According to DFT (PBEsol), Nb8TaAl3Mo4 (Pm-3m) has a V/N of 16.6 A^3/atom.
According to DFT (r2SCAN), Ga4SiO8 (C2/m) has a V/N of 10.5 A^3/atom.
At the DFT (r2SCAN) level, RbPt2Se3 (R-3m) shows a V/N of 27.2 A^3/atom.
According to DFT (r2SCAN), Ti3Mo2Zn (P4/mmm) has a V/N of 15.7 A^3/atom.
According to r2SCAN+SOC, Nb2Mo3Si10 (Fmmm) has a V/N of 13.9 A^3/atom.
According to MACE-MPA-0 (machine-learned potential), PrCoGe3 (I4mm) has a V/N of 18.6 A^3/atom.
According to DFT (r2SCAN), Pt5CdSi (P4/mmm) has a V/N of 15.9 A^3/atom.
At the MACE-MPA-0 (machine-learned potential) level, Bi3Te4 (Cmmm) shows a V/N of 37.1 A^3/atom.
According to DFT (PBEsol), Y2CuGa (P4/mmm) has a V/N of 21.1 A^3/atom.
According to rigid-ion Morse (force field), Ca2SnO4 (I4/mmm) has a V/N of 13.7 A^3/atom. When Ca2SnO4 (Pbam) is measured, the volume is 13.02 Å³/atom (diffraction).
According to DFT (r2SCAN), Ag2Cu (Fmmm) has a V/N of 15.4 A^3/atom.
According to DFT (LDA), PbGe3SSe3 (Cm) has a V/N of 22.3 A^3/atom.
According to PET-MAD-S 1.6 (machine-learned potential), Zr3Se4 (C2/m) has a V/N of 23.0 A^3/atom.
At the MACE-MPA-0 (machine-learned potential) level, BaSrY2O5 (Cm) shows a V/N of 17.3 A^3/atom.
At the SevenNet-l3i5 (machine-learned potential) level, NiZr (I4/mmm) shows a V/N of 16.6 A^3/atom. Experiment gives NiZr (Cmcm) a volume of 16.65 Å³/atom (diffraction).
According to DFT (r2SCAN), Sc3Rh2Cu (P2/m) has a V/N of 16.8 A^3/atom.
At the EAM (force field) level, TaW2Mo (Immm) shows a V/N of 16.3 A^3/atom.
At the PET-OMat-S (machine-learned potential) level, CeTeCl (P4/nmm) shows a V/N of 28.2 A^3/atom.
At the PET-OMat-S (machine-learned potential) level, GdP (Fm-3m) shows a V/N of 23.6 A^3/atom.
At the MACE-MPA-0 (machine-learned potential) level, RbKBrI (P4/mmm) shows a V/N of 44.8 A^3/atom.
According to DFT (r2SCAN), Ru2Rh2Co5 (Imm2) has a V/N of 12.4 A^3/atom.
At the hybrid DFT (HSE06) level, K2HfZrO6 (Cm) shows a V/N of 14.4 A^3/atom.
At the DFT (PBEsol) level, Ta2NiRh3 (C2) shows a V/N of 14.4 A^3/atom.
According to HSE06+D3(BJ), rhombohedral BiI3 has a V/N of 40.2 A^3/atom. As measured, BiI3 (R-3) has a volume of 42.23 Å³/atom (diffraction).
According to rev-vdW-DF2, YPo (Fm-3m) has a V/N of 31.7 A^3/atom. Experiment gives it a volume of 30.53 Å³/atom (diffraction).
According to hybrid DFT (HSE06), KLi2AcBi2 (P-3m1) has a V/N of 31.9 A^3/atom.
At the PET-OMAD-S (machine-learned potential) level, Sc2AuGa3 (P3m1) shows a V/N of 17.8 A^3/atom.
According to r2SCAN+rVV10, WSnS4 (Pmmn) has a V/N of 21.0 A^3/atom.
At the DFT (LDA) level, InGaAlN3 (Imm2) shows a V/N of 12.1 A^3/atom.
At the r2SCAN+D3(BJ) level, MgHfO3 (R-3) shows a V/N of 11.4 A^3/atom.
At the MACE-MPA-0 (machine-learned potential) level, In3BiS2SeTe3 (Imm2) shows a V/N of 28.4 A^3/atom.
At the DFT (r2SCAN) level, Al3In9P2Sb10 (Cm) shows a V/N of 31.9 A^3/atom.